Computed values

HISS gives ordered In0.25Ga0.75Se0.5S0.5 (#164) a computed largest eigenvalue gap in the neighborhood of the Fermi level of 2.291 eV and a computed gap between the highest occupied and lowest unoccupied levels of 2.291 eV. hybrid DFT (HSE06) predicts that Au substituting for Be in BeCdSe2 (Pmn21) (1 in 8) has a computed largest eigenvalue gap in the neighborhood of the Fermi level of 2.042 eV and a computed gap between the highest occupied and lowest unoccupied levels of 0.000 eV. hybrid DFT (HSE06) predicts that ZnTiNb2O8 (#3) has a computed largest eigenvalue gap in the neighborhood of the Fermi level of 4.131 eV and a computed gap between the highest occupied and lowest unoccupied levels of 4.131 eV. hybrid DFT (HSE06) predicts that Cl substituting for S in chalcopyrite CuInS2 (I-42d) (1 in 16) has a computed largest eigenvalue gap in the neighborhood of the Fermi level of 0.982 eV and a computed gap between the highest occupied and lowest unoccupied levels of 0.000 eV. In experiments on undoped CuInS2 (chalcopyrite, I-42d), the band gap is 1.53 eV (single crystal, 300 K, spectroscopic ellipsometry). hybrid DFT (HSE06) predicts that a tin-on-gallium substitution (Sn_Ga) in AgZn2GaSe4 (#6) (1/4 substitution) (remark: doubtful: the moment doesn't fit the electron count, so bands are partly filled on this k-mesh) has a computed largest eigenvalue gap in the neighborhood of the Fermi level of 0.686 eV, a computed gap between the highest occupied and lowest unoccupied levels of 0.000 eV, a total spin moment ms of the cell of 0.750 Bohr magnetons and a maximum spin magnetic moment on a single atom of 0.155 Bohr magnetons. r2SCAN+rVV10 gives Na2ScCrSe4 (P2/m) a computed largest eigenvalue gap in the neighborhood of the Fermi level of 0.875 eV and a computed gap between the highest occupied and lowest unoccupied levels of 0.875 eV. HSE06+D3(BJ) predicts that As substituting for Te (site 1 of 6) in ScBi2SbTe6 (Pm) (1 in 24) has a computed largest eigenvalue gap in the neighborhood of the Fermi level of 0.782 eV and a computed gap between the highest occupied and lowest unoccupied levels of 0.000 eV. DFT-PBEsol gives ordered Mg0.2Cd0.8Se0.2Te0.8 (#8) a computed largest eigenvalue gap in the neighborhood of the Fermi level of 0.842 eV and a computed gap between the highest occupied and lowest unoccupied levels of 0.842 eV. DD-PBE0 gives a neutral lead antisite on the gallium site (Pb_Ga) (site 1 of 2) in Ga2PbBr6 (#146) (cell size N_atoms = 36) a computed largest eigenvalue gap in the neighborhood of the Fermi level of 2.380 eV, a computed gap between the highest occupied and lowest unoccupied levels of 2.380 eV, a total spin moment ms of the cell of 1 Bohr magnetons and a maximum spin magnetic moment on a single atom of 0.376 Bohr magnetons. DFT (r2SCAN) predicts that the neutral sulfur vacancy (V_S) in IrGaS (#31) (cell size N_atoms = 24) has a computed largest eigenvalue gap in the neighborhood of the Fermi level of 0.292 eV and a computed gap between the highest occupied and lowest unoccupied levels of 0.292 eV. DFT (r2SCAN) predicts that the neutral gallium vacancy (V_Ga) (site 4 of 6) in Ga6PAs4Sb (#25) (cell size N_atoms = 24) has a computed largest eigenvalue gap in the neighborhood of the Fermi level of 0.642 eV and a computed gap between the highest occupied and lowest unoccupied levels of 0.000 eV. BLYP gives Si substituting for Al in Y2InAlN4 (Pm) (1 in 4) a computed largest eigenvalue gap in the neighborhood of the Fermi level of 0.832 eV and a computed gap between the highest occupied and lowest unoccupied levels of 0.000 eV. hybrid DFT (HSE06) predicts that K3Na3Pt3SbTe5 (#1) (two widely spaced dopants) has a computed largest eigenvalue gap in the neighborhood of the Fermi level of 0.617 eV, a computed gap between the highest occupied and lowest unoccupied levels of 0.617 eV, a total spin moment ms of the cell of 2 Bohr magnetons and a maximum spin magnetic moment on a single atom of 0.267 Bohr magnetons. mTASK gives a freestanding sheet of Bi5SbSe3Te6 a computed largest eigenvalue gap in the neighborhood of the Fermi level of 1.526 eV and a computed gap between the highest occupied and lowest unoccupied levels of 1.526 eV. HSEsol gives a niobium-on-aluminum substitution (Nb_Al) in β-silver aluminate (1/8 substitution) a computed largest eigenvalue gap in the neighborhood of the Fermi level of 1.487 eV and a computed gap between the highest occupied and lowest unoccupied levels of 1.487 eV. In experiments on undoped AgAlO2 (Pna21), the band gap is 2.95 eV (powder). DD-r2SCANH predicts that orthorhombic strontium hafnate (#62) has a computed largest eigenvalue gap in the neighborhood of the Fermi level of 6.957 eV and a computed gap between the highest occupied and lowest unoccupied levels of 6.957 eV. Measurements on SrHfO3 (Pnma) find a band gap of 6.1 eV (film, spectroscopic ellipsometry).